{"formula": "trigonal NiPtCoFe₃", "sg": "#156", "case": "(0001) plane strained biaxially by -2.25%", "xc": "LDA", "unit-cell parameter a [Å]": 3.872, "unit-cell edge length c [Å]": 5.038, "mass density [g/cm^3]": 12.19, "avg. NN distance r_NN [Å]": 2.334, "longest Pt bond length in the first coordination shell [Å]": 2.713, "out-of-plane strain normal to (0001) [%]": 1.458}
{"formula": "trigonal ZrSiC₂", "sg": "#156", "xc": "PBEsol", "unit-cell parameter a [Å]": 3.299, "unit-cell edge length c [Å]": 11.17, "mass density [g/cm^3]": 4.522, "avg. NN distance r_NN [Å]": 1.988}
{"formula": "K2Ti2MnO7", "sg": "P21212", "xc": "PBE+U", "unit-cell parameter a [Å]": 8.375, "cell length b [Å]": 8.760, "unit-cell edge length c [Å]": 5.760}
{"formula": "tetragonal Zr₂Ba₂N₃F₃", "sg": "#99", "case": "(001) plane strained biaxially by -1%", "xc": "PBE", "unit-cell parameter a [Å]": 4.267, "unit-cell edge length c [Å]": 9.564, "mass density [g/cm^3]": 5.304, "avg. NN distance r_NN [Å]": 2.251, "shortest center-to-vertex distance in the N coordination polyhedron [Å]": 1.917, "longest N bond length in the first coordination shell [Å]": 2.164}
{"formula": "rhombohedral BVSi₂", "sg": "#160", "case": "at p = 8 GPa", "xc": "PBE", "unit-cell parameter a [Å]": 2.953, "unit-cell edge length c [Å]": 18.85, "mass density [g/cm^3]": 4.128, "avg. NN distance r_NN [Å]": 2.196, "shortest center-to-vertex distance in the B coordination polyhedron [Å]": 2.069, "longest B bond length in the first coordination shell [Å]": 2.119}
{"formula": "LaMnSi2", "sg": "Cmcm", "case": "-2% biaxial strain in the (100) plane", "expt.": "LaMnSi2 (Cmcm): a = 4.191, b = 17.68, c = 4.073 Å (powder X-ray diffraction, on the paper's own axes)", "xc": "PBEsol", "unit-cell parameter a [Å]": 4.182, "cell length b [Å]": 17.16, "unit-cell edge length c [Å]": 3.912, "mass density [g/cm^3]": 5.913, "avg. NN distance r_NN [Å]": 2.511, "shortest center-to-vertex distance in the La coordination polyhedron [Å]": 3.077}
{"formula": "hexagonal ordered W₀.₇₅Mo₀.₂₅Se₂", "sg": "#187", "xc": "PBE+D3(BJ)", "unit-cell parameter a [Å]": 3.280, "unit-cell edge length c [Å]": 25.55, "mass density [g/cm^3]": 8.925, "avg. NN distance r_NN [Å]": 2.534, "shortest center-to-vertex distance in the W coordination polyhedron [Å]": 2.536, "longest W bond length in the first coordination shell [Å]": 2.536}
{"formula": "tetragonal Al₂CuNi", "sg": "#123", "xc": "PBEsol", "unit-cell parameter a [Å]": 2.886, "unit-cell edge length c [Å]": 5.890, "mass density [g/cm^3]": 5.963, "avg. NN distance r_NN [Å]": 2.498}